Computed values

Within HSE06 hybrid DFT, Ti2HfTaC2N2 [C2/m] is found to have a formation energy of -1.32 eV per atom.

Rb2PdBrCl2I [Amm2, No. 38] was studied in HSE06 hybrid DFT, where its formation energy equals -1.42 eV per atom.

Ti4PdCu [I422] was studied in DFT (PBEsol), where its formation energy equals -0.17 eV per atom.

Within DFT (PBEsol), Mn3CoAl4 [P4/mmm] is found to have a formation energy of -0.34 eV per atom.

Within vdW-DF-cx, Mg3IrO6 [R-3, No. 148] (remark: doubtful: it includes the strain energy of another functional's geometry) is found to have a formation energy of -2.12 eV per atom.

ScPt6Zn [P4/mmm, No. 123] was studied in HSE06 hybrid DFT, where its formation energy equals -0.84 eV per atom.

CuZnHgBSe4 [I-4, No. 82] was studied in r2SCAN meta-GGA, where its formation energy equals -0.36 eV per atom.

Within DFT-LDA, Nb2W3TiC6 [P4mm] (remark: doubtful: it includes the strain energy of another functional's geometry) is found to have a formation energy of -0.33 eV per atom.

Within DFT-LDA, LiOsCl6 [R-3] (remark: doubtful: it includes the strain energy of another functional's geometry) is found to have a formation energy of -0.89 eV per atom.

Mg3Pt2Cd2 [R-3m, No. 166] was studied in r2SCAN meta-GGA, where its formation energy equals -0.53 eV per atom.

LiYI4 [P-1] was studied in PET-OMat-S+D3(BJ) (machine-learned potential), where its formation energy equals -1.67 eV per atom.

Within DFT (PBEsol), full-Heusler MnPd2Sn is found to have a formation energy of -0.39 eV per atom.

Within GAM, CdZn3Se3Te [Imm2, No. 44] is found to have a formation energy of -0.47 eV per atom.

Experimentally, Cu2GeTe3 (phase not stated) has a formation enthalpy of -92 kJ/mol (298 K, EMF). Cu2GeTe3 (copper germanium telluride) [Cm, No. 8] (Cm atomic arrangement) was studied in r2SCAN meta-GGA, where its formation energy equals -0.08 eV per atom.

Within MS-B86bl, TaNiSi2 [Cmcm, No. 63] (remark: doubtful: it relaxed to a cell whose proportions differ from the given one's by over 8%) is found to have a formation energy of -0.26 eV per atom.

Within SOGGA, W3MoS7Te [P3m1, No. 156] (remark: doubtful: it includes the strain energy of another functional's geometry) is found to have a formation energy of -0.80 eV per atom.

Within r2SCAN meta-GGA, Pd3Co2AgIn2 [R3m] is found to have a formation energy of -0.12 eV per atom.

SrGeS3 [Pm-3m] was studied in RPA@r2SCAN, where its formation energy equals -0.94 eV per atom.

Within r2SCAN meta-GGA, Li2PbGeS3Se [Cmc21] (Cm order with 39% unlike pairs) is found to have a formation energy of -0.94 eV per atom.

CsNaTlBi [R3m, No. 160] was studied in PET-OMat-S (machine-learned potential), where its formation energy equals -0.30 eV per atom.

Within MACE-MPA-0 (machine-learned potential), Hf3ZrN2Te2 [P3m1, No. 156] is found to have a formation energy of -1.12 eV per atom.

Within r2SCAN+rVV10, Ag5In2 [Cccm, No. 66] is found to have a formation energy of -0.03 eV per atom.

AuGa [Pnma, No. 62] was studied in PET-MAD-S 1.6 (machine-learned potential), where its formation energy equals -0.21 eV per atom.

Within rVV10, C7H7FO4 [P-1, No. 2] is found to have a formation energy of -0.67 eV per atom.

TiSiO4 (titanium orthosilicate) [I-4m2, No. 119] was studied in RPA@r2SCAN, where its formation energy equals -2.96 eV per atom.

Within MACE-MPA-0 (machine-learned potential), CoSnAl2 [Cmcm] is found to have a formation energy of -0.21 eV per atom.

Within DFT (PBEsol), Ag5Au3 [P2/m, No. 10] is found to have a formation energy of -0.04 eV per atom.

Within vdW-DF-C09, W2MoAl7Co [Cm, No. 8] (remark: doubtful: it includes the strain energy of another functional's geometry) is found to have a formation energy of -0.13 eV per atom.

In the lab, NiSe2 (Pa-3) shows a formation enthalpy of -108.9 kJ/mol (298 K, quoted from Gmelin's Handbook of Inorganic Chemistry). NiSe2 [P-3m1] was studied in PET-OMat-S (machine-learned potential) (remark: doubtful: it includes the strain energy of another functional's geometry), where its formation energy equals -0.28 eV per atom.

Within PET-OMat-S (machine-learned potential), Nb2IrAl5 [C2/m] is found to have a formation energy of -0.31 eV per atom.

Within MACE-MPA-0 (machine-learned potential), Sn3PtS7Te [R3m, No. 160] is found to have a formation energy of -0.35 eV per atom.

Within SevenNet-l3i5 (machine-learned potential), CrAu2Ni [I-4m2] is found to have a formation energy of 0.11 eV per atom.